InBP2 (space group R3m); PET-MAD-S 1.6 (machine-learned potential); lowest zone-centre optic mode frequency (negative when imaginary) 102.0 1/cm
orthorhombic CrTaSe4 (space group Pmn2_1); DFT (PBE); near-Fermi-level density of states (DOS, window half-width ≈ 0.4 eV) 0.310 states/eV per atom; DOS spin polarization near EF 14.49 %; max. atomic spin moment ms 3.109 μB
trigonal ordered Ta0.75Nb0.25S2 (space group P-3m1), ultrathin sheet, 2 layers; r²SCAN+D3(BJ); average nearest-neighbor distance 2.465 angstrom; distance between the outermost atomic planes 8.984 angstrom; mean interlayer d-spacing 5.941 angstrom
cubic ordered InAs0.25P0.75 (space group P-43m); DFT (r2SCAN) (remark: doubtful); isotropic Poisson ratio (VRH) 0.285; transverse elastic wave velocity in the polycrystal 2.584 km/s; Debye temperature from elastic constants 288.1 K
tetragonal ordered Al0.2In0.4Ga0.4P (space group I-4m2); DFT (PBE); enthalpy of formation -0.37 eV atom⁻¹
η2-AlCu (space group C2/m); PBE+D3(BJ); near-Fermi-level density of states (DOS, window half-width ≈ 0.4 eV) 0.208 states/eV per atom
ordered Hf0.5Zr0.5Si, (100) thin film, about 11 Å thick (on the ordered crystal's own axes), with Sc for the outermost Zr; DFT (PBE); average nearest-neighbor distance 2.608 angstrom; distance between the outermost atomic planes 9.104 angstrom; nearest-neighbour distance from a substitution site to the rest of the slab 2.630 angstrom
theta-CuGa2 (space group P4/mmm), Pt substitutional on Cu, 1 in 8; DFT (r2SCAN) (remark: doubtful: it includes the strain energy of another functional's geometry); substitution energy -1.38 eV
hexagonal LaCu2 (space group P6/mmm), (10-11) facet, 13.2 Å film; PBE+D3(BJ); near-Fermi-level density of states (DOS, window half-width ≈ 0.2 eV) 0.768 states/eV per atom
high-temperature clinoenstatite (MgSiO3), (001) facet, 9.9 Å film; PBEsol+D3(BJ); valence band maximum below the vacuum level 6.19 eV
GeSb2STe3 (space group R3m); DFT (LDA); arithmetic mean of the Voigt and Reuss shear moduli 27.63 GPa; aggregate Young's modulus Y (VRH) 68.94 GPa; C11 90.03 GPa; C12 30.35 GPa; C13 30.84 GPa; C33 56.04 GPa
rhombohedral GaAlO3 (space group R3c), (11-20) facet, 7.4 Å film; DFT (PBE); average nearest-neighbor distance 1.858 angstrom; film thickness (nucleus to nucleus) 6.953 angstrom; separation of the closest pair of atoms 1.770 angstrom
tetragonal Fe2CoNi2 (space group I4/mmm), Al substitutional on Ni, 1 in 10; DFT (PBEsol); unit-cell parameter a 2.475 angstrom; unit cell dimension c 17.55 angstrom; average distance from the dopant site to its 12 nearest neighbors 2.508 angstrom; change in average atomic volume 0.829 %
InAs, (10-10) film, about 8 Å thick, with Sb for the outermost As; HSE06@PBE; theoretical minimum direct band gap 0.737 eV
rhombohedral ordered AlP0.5As0.5 (space group R3m), neutral Al-on-P antisite defect (site 2 of 2), 32-atom cell; hybrid DFT (HSE06) (remark: doubtful); net spin magnetization integrated over the cell 2 μB
monoclinic GeSi2N4 (space group Pm), C substitutional on N (site 6 of 8), 1 in 16; DFT (PBEsol); theoretical maximum bandgap in the neighbourhood of the Fermi energy 2.406 eV; theoretical gap between the highest occupied and lowest unoccupied levels 0.344 eV
monoclinic Bi3SbSeTe5 (space group Pm), ultrathin sheet, 1 layer; PBE+D3(BJ); enthalpy of formation -0.13 eV atom⁻¹
cubic YSn3 (space group Pm-3m), (111) facet, 13.3 Å film; r²SCAN+rVV10 (remark: doubtful: it includes the strain energy of another functional's geometry); surface energy per unit area 0.57 J/m^2
cassiterite (SnO2), neutral O vacancy defect, 24-atom cell, Sn-rich; PBEsol+D3(BJ) (remark: doubtful: it includes the strain energy of another functional's geometry); defect formation enthalpy ΔHf 1.45 eV
trigonal Ga2AlAs3 (space group P3m1), neutral Al vacancy defect, 24-atom cell; DFT (PBE); average outward displacement of the defect's nearest neighbors -0.161 angstrom; displacement d_max of the most displaced host atom 0.249 angstrom
monoclinic ordered W0.75Mo0.25Se1.5Te0.5 (space group Pm), neutral Se-on-Te antisite defect (next to 3 W), 24-atom cell; PBE+D3(BJ); average outward displacement of the defect's nearest neighbors -0.037 angstrom; displacement d_max of the most displaced host atom 0.039 angstrom
monoclinic Nb2WVO8 (space group P2/m); DFT (PBEsol) (remark: doubtful: it includes the strain energy of another functional's geometry); enthalpy of formation -2.39 eV atom⁻¹
KO3Cl phase II, (11-20) facet, 5.7 Å film; DFT (r2SCAN); surface energy per unit area 0.18 J/m^2
tetragonal RuRhAl2 (space group P4/mmm), neutral Rh-on-Ru antisite defect, 32-atom cell; revTPSS; near-Fermi-level density of states (DOS, window half-width ≈ 0.4 eV) 0.347 states/eV per atom
trigonal ordered MoS0.5Se0.5Te (space group P3m1), neutral S-on-Se antisite defect, 24-atom cell, from the pure elements; rev-vdW-DF2; defect formation enthalpy ΔHf -0.48 eV
hexagonal ordered In0.5Ga0.5S0.5Se0.5 (space group P-6m2), Pb substitutional on Ga, 12.5% Pb; HSEsol (remark: doubtful); net spin magnetization integrated over the cell 0.000 μB; max. atomic spin moment ms 0.000 μB
trigonal GaBN2 (space group P3m1), (11-20) facet, 4.3 Å film; DFT (r2SCAN); surface energy per unit area 1.15 J/m^2
tetragonal ordered PbS0.5Se0.5 (space group P4mm), Sn substitutional on Pb (next to 2 S and 4 Se), 1 in 16; hybrid DFT (HSE06); theoretical maximum bandgap in the neighbourhood of the Fermi energy 0.317 eV; theoretical gap between the highest occupied and lowest unoccupied levels 0.317 eV [experiment: undoped PbS0.5Se0.5 (alloy, Fm-3m): band gap = 0.33 eV (300 K)]
AuGa, (001) thin film, about 9 Å thick, with In for the outermost Ga; DFT (LDA) (remark: doubtful); WF 4.45 eV
hexagonal YAuO2 (space group P6_3/mmc), F substitutional on O, under -1.5% of biaxial strain in the (0001) plane, 1 in 16; SevenNet-l3i5 (machine-learned potential); substitution energy -0.19 eV
cubic NbNiSi (space group F-43m); MACE-MPA-0 (machine-learned potential); enthalpy of formation -0.41 eV atom⁻¹
Ag2NiSn, (100) thin film, about 9 Å thick (on the ordered crystal's own axes), with Au for the outermost Ni; DFT (PBEsol); average nearest-neighbor distance 2.773 angstrom; distance between the outermost atomic planes 7.241 angstrom; nearest-neighbour distance from a substitution site to the rest of the slab 2.818 angstrom